We ran MACE-MPA-0 (machine-learned potential) on Ba3In2O6 (I4/mmm) (-1.2% uniaxial strain along [001]) and found that its V/N is 18.0 A^3/atom. When unstrained Ba3In2O6 (I4/mmm) is measured, the volume is 17.33 Å³/atom (diffraction).
When Ge3Si3N8 (C2) (+2.4% uniaxial strain along [001]) is calculated with HSE03, the calculated minimum vertical band gap is 4.348 eV.
We ran RPBE on trigonal PbSi2 (P3m1, no. 156) and found that its V/N is 28.1 A^3/atom.
We ran DFT (PBE) on rhombohedral yttrium orthoaluminate (R-3c, no. 167) (uniaxial [0001] strain of +1%) and found that its V/N is 10.4 A^3/atom. Experimentally, unstrained YAlO3 (P63/mmc) has a volume of 12.34 Å³/atom (diffraction).
We ran rVV10 on rhombohedral GeZrN2 (R-3m, no. 166) and found that its lowest optical-branch frequency at the BZ center (negative for an imaginary mode) is -153.7 cm-1.
When monoclinic tantalum pentoxide (Cm, no. 8) is calculated with r2SCAN meta-GGA, the effective mass of electrons is 2.28 m_0.
When orthorhombic barium titanate ((001) in-plane biaxial strain of -1.6%) is calculated with DFT (PBEsol), the energy relative to the unstrained structure is 7.927 meV per atom and the avg. in-plane stress (+ = tension) is -6.135 GPa.
When marcasite-type ruthenium diarsenide is calculated with MS2, the V/N is 16.5 A^3/atom. Experimentally, it has a volume of 16.61 Å³/atom (diffraction).
We ran DFT (PBE) on rhombohedral InGa3NSb3 (R3m, no. 160) and found that its V/N is 25.7 A^3/atom.
We ran DFT-LDA on orthorhombic TiNiIn (Amm2, no. 38) and found that its DOS within ~0.4 eV of EF is 1.025 states/eV per atom, its spin polarization P close to the Fermi level is 2.07 % and its maximum site-projected spin moment is 0.472 μB.
When chalcopyrite silver aluminum selenide (+3% (110) biaxial strain, out-of-plane dimension fixed) is calculated with WC, the calculated minimum vertical band gap is 0.820 eV. In experiments on unstrained AgAlSe2 (I-42d), the band gap is 2.55 eV.
When trigonal Pt3S2Se4 (P-3m1, no. 164) (uniaxial [11-20] strain of -1.5%) is calculated with PBE+D3(BJ), the energy relative to the unstrained structure is 1.855 meV per atom and the axial stress under uniaxial loading (tensile positive) is -2.094 GPa.
When W4STe7 (Cm) is calculated with HSE06@PBE, the calculated Eg is 1.04 eV.
We ran DFT-LDA on monoclinic Pt7NiGe2Si6 (Pm, no. 6) (uniaxial [100] strain of -1.6%) and found that its lattice parameter a is 7.971 angstrom, its b-axis lattice constant is 3.618 angstrom, its lattice parameter c is 8.125 angstrom, its theoretical density is 12.34 g/cc, its avg. NN distance rNN is 2.378 angstrom and its shortest bond length from Ni to its first coordination sphere is 2.335 angstrom.
We ran DFT (PBEsol) on tetragonal ordered KAgSe0.5Te0.5 (P4mm, no. 99) (uniaxial [001] strain of +2.4%) and found that its lattice parameter a is 4.555 angstrom, its lattice parameter c is 7.956 angstrom, its theoretical density is 5.036 g/cc, its avg. NN distance rNN is 3.000 angstrom, its shortest bond length from Ag to its first coordination sphere is 2.800 angstrom and its maximum first-shell bond length around silver is 2.855 angstrom.
We ran WC on tetragonal Hf2TiO6 (I4/mmm, no. 139) (8 GPa) and found that its calculated Eg is 1.46 eV.